First-principles data

When PbAs₂S₄ (Pnma) (ε_biax = -0.75% in the (010) plane) is calculated with GGA-PBE, the volume per atom is 23.2 Å³ per atom. In the lab, unstrained PbAs2S4 (Pnma) shows a volume of 23.16 Å³/atom (diffraction). When fluorite TiO₂ is calculated with r2SCAN meta-GGA, the volume per atom is 9.2 Å³ per atom. As measured, TiO2 (P42/mnm) has a volume of 10.38 Å³/atom (diffraction). When NiTa₂S₅ (Cmcm) (ε_biax = -0.5% in the (010) plane) is calculated with DFT-LDA, the volume per atom is 17.8 Å³ per atom. When TaVMoO8 (P1) is calculated with r2SCAN+rVV10 (remark: doubtful: the cell isn't fully relaxed), the volume per atom is 13.2 Å³ per atom.